| compound | space group | case | experiment | functional | remark | result |
|---|---|---|---|---|---|---|
| Sr3Fe3Si2NbO14 | P321 | - | ordered moment = 3.87 μB (for Fe, 1.8 K, neutron powder diffraction) | LDA | not the ground state | highest spin magnetic moment among all atomic sites 3.889 Bohr magnetons |
| triclinic CuB2SnO6 | P-1 | - | - | r²SCAN | - | highest spin magnetic moment among all atomic sites 0.736 Bohr magnetons |
| monoclinic VTaO4 | P21/c | (010) surface, film thickness 4.7 Å | - | HSE | - | highest spin magnetic moment among all atomic sites 1.610 Bohr magnetons |
| hexagonal BaMnCO3F2 | P63/m | - | - | GAM | - | highest spin magnetic moment among all atomic sites 4.576 Bohr magnetons |
| tetragonal K2RuCl4Br2 | I4/mmm | (101) surface, film thickness 11.4 Å | - | r²SCAN | - | highest spin magnetic moment among all atomic sites 1.472 Bohr magnetons |
| orthorhombic CuGeO3 | - | - | - | optB86b-vdW+U | not the ground state | highest spin magnetic moment among all atomic sites 0.720 Bohr magnetons |
| VNbO4 | P2/c | (001) surface, 10.0 Å film | - | HSE | - | highest spin magnetic moment among all atomic sites 1.625 Bohr magnetons |
| tetragonal USbTe | P4/nmm | - | ordered moment = 1.93 μB (tetragonal P4/nmm, single crystal, for U, magnetization) | HSE | - | highest spin magnetic moment among all atomic sites 2.633 Bohr magnetons |
| eldfellite (NaFeS2O8) | - | - | - | r2SCAN+rVV10 | not the ground state | highest spin magnetic moment among all atomic sites 4.089 Bohr magnetons |
| tetragonal Rb2CdCl2Br2 | I4/mmm | neutral missing bromine atom, supercell of 35 atoms | - | DD-r2SCANH | - | highest spin magnetic moment among all atomic sites 0.171 Bohr magnetons |
| orthorhombic LaInO3 | - | rhenium-on-indium substitution, x_Re = 25% | - | GGA-PBEsol | doubtful: two programs disagree under PBEsol | highest spin magnetic moment among all atomic sites 1.092 Bohr magnetons |
| cubic Cr4AlTe8 | F-43m | (001) surface, film thickness 5.5 Å | - | HISS | - | highest spin magnetic moment among all atomic sites 3.522 Bohr magnetons |
| hexagonal RbNiBr3 | P63/mmc | (10-10) surface, film thickness 6.3 Å | - | PBEsol+SOC | not the ground state | highest spin magnetic moment among all atomic sites 1.366 Bohr magnetons; maximum absolute local orbital moment 0.114 Bohr magnetons |
| MgAl2O4 spinel | Fd-3m | Mo substituting for Al, 1 in 16 | - | r²SCAN | doubtful: two programs disagree under PBEsol | highest spin magnetic moment among all atomic sites 1.917 Bohr magnetons |
| monoclinic CrPO5 | Cc | - | - | HLE16 | - | highest spin magnetic moment among all atomic sites 1.863 Bohr magnetons |
| trigonal CrTiHfN3 | P3m1 | (11-20) surface, film thickness 9.2 Å | - | HSE03 | not the ground state | highest spin magnetic moment among all atomic sites 2.607 Bohr magnetons |
| Ba4TiRu3O12 | R-3m | - | - | HSEsol | - | highest spin magnetic moment among all atomic sites 1.233 Bohr magnetons |
| wolframite-type NiMoO4 | - | - | NiMoO4 (C2/m): ordered moment = 1.45 μB (for Ni, 1.5 K, neutron powder diffraction) | GGA-PBEsol | not the ground state | highest spin magnetic moment among all atomic sites 1.476 Bohr magnetons |
| hexagonal TlCoCl3 | P63/mmc | (10-10) surface, film thickness 17.6 Å | - | r²SCAN | - | highest spin magnetic moment among all atomic sites 2.620 Bohr magnetons |
| CuI2O6 | P21 | - | - | HLE16 | - | highest spin magnetic moment among all atomic sites 0.505 Bohr magnetons |
| tetragonal TaFe4Al3 | P4/mmm | neutral tantalum-on-aluminum antisite defect (next to 5 Al, 8 Fe and 1 Ta), supercell of 32 atoms | - | r2SCAN+rVV10 | doubtful | highest spin magnetic moment among all atomic sites 2.073 Bohr magnetons |
| FeIrO4 | I41md | - | - | HSE12 | - | highest spin magnetic moment among all atomic sites 1.896 Bohr magnetons |
| cubic Cs2UBr6 | Fm-3m | - | - | GGA-PBEsol | - | highest spin magnetic moment among all atomic sites 2.085 Bohr magnetons |
| trigonal Rb3NaW2O8 | P-3m1 | chlorine-on-oxygen substitution (2-fold site), on 1 of 24 sublattice sites | - | HSE | doubtful: differences from other cells or methods may come from unequal k-meshes, smearings or other settings | highest spin magnetic moment among all atomic sites 0.288 Bohr magnetons |